How well do first-principles methods describe ThPt2B2C (I4/mmm)?

Lattice constant a: lab: 3.83 Å (polycrystal, powder X-ray diffraction) | calculated: DFT (r2SCAN) 3.825 Å
Lattice constant c: lab: 10.86 Å (polycrystal, powder X-ray diffraction) | calculated: DFT (r2SCAN) 10.92 Å